DFT results

Experimentally, MnCO3 (R-3c) has a volume of 10.32 Å³/atom (diffraction). PBEsol gives rhodochrosite (manganous carbonate) an average volume per atom of 10 Å3/atom.
PET-OMat-S (machine-learned potential) predicts that IrNiSi2 (space group Pmc21) has an average volume per atom of 13 Å3/atom.
LDA gives CdZnO2 (space group #160) an average volume per atom of 13 Å3/atom.
r²SCAN predicts that Lu2Ge2O5 (space group P-3m1) has an average volume per atom of 14 Å3/atom.
PBE+U gives Sr4Gd2Pt6O13 (space group #69) an average volume per atom of 16 Å3/atom.
PET-OMat-S (machine-learned potential) gives Hf2ZrV (space group #44) (-0.5% biaxial strain in the (001) plane) an average volume per atom of 20 Å3/atom.
PBEsol predicts that Sr2TiSnO6 (space group #25) (at 5 GPa) has an average volume per atom of 12 Å3/atom.
r²SCAN predicts that SnZn3Te4 (space group #123) has an average volume per atom of 26 Å3/atom.
LDA gives K3TaSb2O9 (space group P-3m1) an average volume per atom of 12 Å3/atom.
PBEsol predicts that W2GeSiO8 (space group #115) has an average volume per atom of 25 Å3/atom.
r²SCAN gives YLuTa2O8 (space group #5) an average volume per atom of 12 Å3/atom.
PET-OMAD-S (machine-learned potential) gives Hf3Zr2N5 (space group #71) an average volume per atom of 12 Å3/atom.
PET-MAD-S 1.6 (machine-learned potential) gives NbTaN2 (space group P-6m2) (P-6m2 order with 25% unlike pairs) an average volume per atom of 11 Å3/atom.
PET-OMAD-S+D3(BJ) (machine-learned potential) gives In2GaAsSb2 (space group #44) (+1.5% uniaxial strain along [010]) an average volume per atom of 29 Å3/atom.
PBE predicts that shandite-type Co3InSnS2 has an average volume per atom of 16 Å3/atom.
Experiment gives unstrained AlNi (Pm-3m) a volume of 11.96 Å³/atom (diffraction). PBE gives B2 AlNi (space group Pm-3m) (+4.5% biaxial strain in the (111) plane) an average volume per atom of 13 Å3/atom.